DFT results

When In2O3 (Ia-3) is measured, the volume is 12.94 Å³/atom (diffraction).
Q: What does PBEsol give for bixbyite In2O3 (Ia-3)?
A: The volume per atom is 13.2 Å3/atom.

Q: What does PBEsol give for Nb2MoGe2Si4 (C2) (at 6 GPa)?
A: The volume per atom is 14.1 Å3/atom.